Computed values

formula; symmetry; system; theory; volume per atom [Å^3/atom]; measured
Zr4VGe3; I4/mcm, tetragonal; -; HSE06; 18.1; -
Sc8Sn4TeSe3; R-3m, rhombohedral; -; r2SCAN+SOC; 23.7; -
Sr2OSe; P4/nmm; -; BEEF-vdW; 25.9; -
SiSe2; P21/c; -; HSE06; 27.1; SiSe2 (Ibam): volume = 28.25 Å³/atom (diffraction)
Ta5Nb3Mn4In4; I4mm, tetragonal; at 5 GPa; PBEsol; 16.1; -
GeSb2Te4; R-3m; +3% biaxial strain in the (0001) plane; r2SCAN; 30.4; -
LaMn2Si2N; Cmmm; -; MACE-MPA-0 (machine-learned potential); 14.3; -
CdBe2S2Se; R3m, rhombohedral; -; r2SCAN; 18.6; -